r2SCAN+rVV10 predicts that the (001) surface of Pb2O3 [Pnma] (5.9 Å film) has an ionization potential (IP) of 5.62 eV.

r2SCAN+rVV10 gives GeSi2(101) [I4_1/amd, no. 141] (H-passivated thin film, t = 15.2 Å) an ionization potential (IP) of 4.65 eV.

PBEsol gives a (110) film of BeGeN2 (≈7-Å-thick layer with the outermost Be substituted by Ca, indices in the ordered crystal's lattice basis) an ionization potential (IP) of 2.77 eV.

r²SCAN gives ordered K0.6Na0.4I(010) [Immm, no. 71] (slab thickness = 13.7 Å) an ionization potential (IP) of 5.98 eV.

r2SCAN+D3(BJ) gives a sheet of ZrTeHI [R3m, no. 160] (number of layers: 1) (remark: doubtful) an ionization potential (IP) of 4.58 eV.

PBEsol+D3(BJ) gives In2S3(100) [Imm2, no. 44] (slab thickness = 11.8 Å) an ionization potential (IP) of 6.38 eV.

HSE06 predicts that the (001) surface of HfVO4 [P21/c] (14.6 Å film) has an ionization potential (IP) of 5.24 eV.

HSEsol gives CdSnAsSb(010) [Cc, no. 9] (slab thickness = 4.5 Å) an ionization potential (IP) of 5.46 eV.

HSE06 gives the (001) surface of Cd3O2Cl2 [P21/c] (8.9 Å film) an ionization potential (IP) of 7.32 eV.

PBEsol gives Lu2TiO5(001) [Cmcm, no. 63] (slab thickness = 15.4 Å) an ionization potential (IP) of 4.36 eV.

r2SCAN+SOC predicts that Cs4BeP2(11-20) [R-3m, no. 166] (slab thickness = 12.0 Å) has an ionization potential (IP) of 2.10 eV.

PBEsol gives Cu2SnS2Se(110) [Cmc2_1, no. 36] (slab thickness = 5.8 Å) an ionization potential (IP) of 5.07 eV.

HSE06 gives Pb2AuI7(100) [P-1, no. 2] (slab thickness = 8.6 Å) an ionization potential (IP) of 6.57 eV.

BLYP predicts that RhSbO4(010) [P2_1/c, no. 14] (slab thickness = 6.9 Å) has an ionization potential (IP) of 5.80 eV.

SCAN gives a sheet of PbAt2 [P6_3mc, no. 186] (N = 4 layers) an ionization potential (IP) of 5.88 eV.

HSE06 gives In2PBi(110) [I-42d, no. 122] (slab thickness = 8.9 Å) an ionization potential (IP) of 4.91 eV.

r²SCAN predicts that VAlO3(100) [P2_1/m, no. 11] (slab thickness = 9.8 Å) (remark: not the ground state) has an ionization potential (IP) of 4.95 eV.

r2SCAN+D3(BJ) predicts that a sheet of ZrSe2 [P6_3mc, no. 186] (N = 3 layers) (remark: doubtful) has an ionization potential (IP) of 5.98 eV. Measurements on ZrSe2 (P-3m1) find an ionisation energy of 6.12 eV (single crystal, (001) face, photoemission).

HSE06 predicts that CeTeCl(001) [P4/nmm, no. 129] (slab thickness = 8.1 Å) has an ionization potential (IP) of 6.31 eV.

LDA predicts that Al4PAs2Sb(100) [I-42m, no. 121] (slab thickness = 8.6 Å) has an ionization potential (IP) of 5.05 eV.

PBEsol gives Pb substituting for P (Pb_P) in a sheet of LiAlP2S6 (site fraction 1/8) an ionization potential (IP) of 6.20 eV.

HSE06 predicts that the (100) surface of YAgSe2 [P-421m] (16.6 Å film) has an ionization potential (IP) of 6.38 eV.

r²SCAN predicts that LaAgPb(11-20) [P6_3mc, no. 186] (slab thickness = 4.9 Å) has an ionization potential (IP) of 3.89 eV.

PBEsol gives a (100) film of Rb2CdF2Cl2 (≈9-Å-thick layer with the outermost Cd substituted by Zn, indices in the ordered crystal's lattice basis) an ionization potential (IP) of 6.01 eV.